Q: What does DD-r²SCANH give for CaGa$_{4}$O$_{7}$ [No. 15]?
A: The calculated max. energy gap near E$_{F}$ is 6.182 eV and the calculated energy gap between occupied and unoccupied states is 6.182 eV.

Q: What does hybrid DFT (HSE06) give for barium aluminum niobate [No. 123]?
A: The calculated max. energy gap near E$_{F}$ is 1.622 eV and the calculated energy gap between occupied and unoccupied states is 1.622 eV.

Task: estimate the HISS result for potassium lanthanum sulfide [No. 166].
Answer: calculated max. energy gap near E$_{F}$ 3.894 eV and calculated energy gap between occupied and unoccupied states 3.894 eV
In the lab, KLaS2 (R-3m) shows a band gap of 3.82 eV (doped, band edge in photoluminescence excitation).

Q: What does MS0 give for thortveitite-type cobalt pyrophosphate?
A: The calculated max. energy gap near E$_{F}$ is 2.468 eV and the calculated energy gap between occupied and unoccupied states is 2.468 eV.